* trigonal InAuSb2 [P3m1, No. 156]: DFT (LDA) density of states within about 0.2 eV of the Fermi energy 0.524 states/eV per atom, average electron speed at the Fermi level 6.532 10⁵ m/s
* orthorhombic GaAlSb2 [Pmc2_1, No. 26]: DFT-PBE (remark: without LO-TO splitting) maximum zone-center phonon frequency (no LO-TO splitting) 309 cm^-1
* Hf2Ag [I4/mmm]: MACE-MPA-0 (machine-learned potential) (remark: without LO-TO splitting) maximum zone-center phonon frequency (no LO-TO splitting) 147 cm^-1
* rhombohedral Rh2O3 [R-3c, No. 167], +3% biaxial strain in (0001), no Poisson relaxation: r²SCAN+D3(BJ) calculated band gap Eg 0.8 eV [experiment: unstrained Rh2O3 (I, R-3c): band gap = 1.4 eV]
* zinc-blende AlAs [F-43m]: DFT-PBE (remark: without LO-TO splitting) maximum zone-center phonon frequency (no LO-TO splitting) 346 cm^-1 [experiment: highest zone-centre phonon = 363 cm⁻¹ (zinc blende, Raman)]
* tetragonal HfVO4 [I-4m2, No. 119], AFM stacking of FM (001) layers: DFT-PBEsol calculated band gap Eg 0.0 eV
* cubic perovskite BaMoO3 [Pm-3m, No. 221], at a pressure of 10 GPa: DFT-PBE (remark: without LO-TO splitting) maximum zone-center phonon frequency (no LO-TO splitting) 589 cm^-1
* InAlO3, isolated sheet, in the GaAlO3 lattice: PET-OMat-S (machine-learned potential) lowest q = 0 optical phonon frequency ν_opt (minus sign if imaginary) 17.20 cm^-1
* trigonal SnSi2Ge3 [P3m1, No. 156]: GFN1-xTB (tight binding) (remark: without LO-TO splitting) maximum zone-center phonon frequency (no LO-TO splitting) 350 cm^-1
* CuAu-ordered GaInP2: revPBE+D3(BJ) calculated min. direct gap 1.052 eV [experiment: Ga0.5In0.5P (alloy, F-43m): band gap = 1.9 eV (298 K, direct, random alloy (disordered Ga/In))]
* rhombohedral K2ZnC2O6 [R-3m, No. 166]: LDA+U calculated min. direct gap 3.245 eV
* rhombohedral PtPdNi2 [R3m, No. 160], in the FePdNi2 lattice: DFT-r2SCAN density of states within about 0.2 eV of the Fermi energy 0.883 states/eV per atom, average electron speed at the Fermi level 3.973 10⁵ m/s, degree of spin polarisation around EF -57.93 %, maximum site-projected spin moment 0.855 μB